First-principles data

1. marcasite FeS2 (Pnnm), at 2 GPa: DFT (r2SCAN) bulk modulus 166 GPa [measured: FeS2 (Pnnm): bulk modulus 146.5 GPa (powder, high-pressure X-ray diffraction)]
2. SrCa2Sb2 (P-3m1): PET-OMAD-S (machine-learned potential) volume 34.9 Å³/atom
3. MgO, +4.5% shear, axes [001] and [110]: hybrid DFT (HSE06) calculated band gap 6.32 eV [measured: unstrained MgO (rocksalt, Fm-3m): band gap 7.77 eV (300 K)]
4. Mg2Zn3Se2Te3 (R3m): DFT-PBEsol volume 27.5 Å³/atom
5. CaRh3GaGe (P-6m2): PET-OMAD-S (machine-learned potential) volume 16.8 Å³/atom
6. ordered LiIn0.5Ga0.5Se2 (I-4), external pressure of 8 GPa: PET-MAD-S 1.6 (machine-learned potential) volume 21.2 Å³/atom
7. Ga6Se5S (P3m1), external pressure of 6 GPa: rVV10 lowest optical phonon at the zone centre (negative if imaginary) 29.15 cm⁻¹
8. In4P3N (R3m): PET-OMat-S (machine-learned potential) formation energy -0.05 eV/atom
9. Zr4N (Cmmm): MACE-MPA-0 (machine-learned potential) volume 19.4 Å³/atom
10. MgInAlSe4 (I-4): PET-MAD-S 1.6 (machine-learned potential) elastic constant C44 28.12 GPa, Poisson's ratio (Hill average) 0.273, longitudinal speed of sound in a polycrystal 3.722 km/s, transverse speed of sound in a polycrystal 2.080 km/s, elastic Debye temperature 228.7 K
11. NbMnFeSn (F-43m): optPBE-vdW shear modulus (Hill average) 98.80 GPa, Young's modulus (Hill average) 253.7 GPa, elastic constant C11 327.2 GPa, elastic constant C12 129.5 GPa, elastic constant C44 98.77 GPa, Poisson's ratio (Hill average) 0.284
12. Ti3WC2As2 (P3m1): DFT-PBEsol volume 12.9 Å³/atom
13. La2Ag3Si (Pmm2): N12 volume 23.2 Å³/atom
14. RaAl2H6 (R3m): N12 calculated band gap 2.03 eV
15. NbPtIr4 (F-43m): DFT-PBEsol density of states within about 0.2 eV of the Fermi level 1.164 states/eV per atom, shear modulus (Hill average) 117.1 GPa, Young's modulus (Hill average) 311.8 GPa, elastic constant C11 440.0 GPa, elastic constant C12 241.0 GPa, elastic constant C44 130.6 GPa
16. Fe3Rh4Ge (P4/mmm), at 8 GPa: DFT-PBEsol magnetic moment 1.46 μB/atom